Computed values

In2LuGe in P4/mmm; PET-MAD-S 1.6 (machine-learned potential); formation enthalpy: -0.40 eV atom⁻¹
VMoS4 in P-6m2; BLYP; magnetic moment: 0.13 Bohr magnetons per atom
MoNbCN in C2, -2% (001) biaxial strain; GGA-PBEsol; unit-cell edge length a: 6.236 angstrom; b lattice parameter: 4.953 angstrom; unit cell dimension c: 5.883 angstrom; density ρ: 8.773 g/cc; average nearest-neighbor distance: 2.151 angstrom; shortest C–neighbor distance in the first coordination shell: 2.153 angstrom
lithium hexafluorophosphate in R-3; GGA-PBEsol; volume: 11.0 Å^3/atom
lithium metathioborate in R3m; GGA-PBEsol; electron band mass: 0.44 m_0
Ni5Pt3CoFe3 in Pmm2; DFT-LDA; magnetic moment: 1.23 Bohr magnetons per atom
Nb2Zr2HfO10 in R-3m, +2% (0001) biaxial strain; vdW-DF-C09 (remark: doubtful); electronic density of states near the Fermi level (within about 0.4 eV): 0.511 states/eV per atom
tantalum(V) oxide in I4/mmm; PBE0@PBE; calculated direct band gap: 4.099 eV; vs measured: Ta2O5 (Amm2): band gap 4.0 eV (powder, diffuse reflectance)
AlGa4InAs6 in P3m1; SevenNet-l3i5 (machine-learned potential); elastic modulus C44: 23.90 GPa; νH: 0.286; Vickers hardness (empirical model): 4.155 GPa; longitudinal acoustic velocity (polycrystalline average): 4.346 km/s; vt (polycrystal): 2.378 km/s; ΘD (elastic): 270.9 K
ordered Zr0.5Ti0.5O2 in I-4m2, +0.8% (001) biaxial strain; GGA-PBE; minimum optical phonon frequency ω_min at the Γ point (imaginary modes negative): -196.1 cm⁻¹; mean electronic dielectric constant ε∞: 5.611
Au8S in F-43m, P = 2 GPa; vdW-DF2; calculated band gap Eg: 0.00 eV
VBiBr6, sheet; HSE; magnetic moment: 0.25 Bohr magnetons per atom
ordered Ge0.25Si0.75O2 in P321, P321 chemical order, 12% hetero-pairs; r²SCAN; volume: 16.3 Å^3/atom
RuPt5Ge2Si in Pm, +2% (100) biaxial strain; GGA-PBE; electronic density of states near the Fermi level (within about 0.2 eV): 0.505 states/eV per atom; elastic strain energy: 3.850 meV atom⁻¹; average of the two in-plane principal stresses (tension taken as positive): 2.119 GPa
ordered Ga0.5Al0.5N in P3m1, -1% (11-20) biaxial strain; GGA-PBEsol; unit-cell edge length a: 3.128 angstrom; unit cell dimension c: 5.045 angstrom; density ρ: 4.806 g/cc; average nearest-neighbor distance: 1.898 angstrom; shortest N–neighbor distance in the first coordination shell: 1.887 angstrom; longest N–X distance (X = first-shell neighbor): 1.948 angstrom
Co10Mn4CrGe5 in R-3m; GGA-PBE; maximum local spin moment: 3.070 μB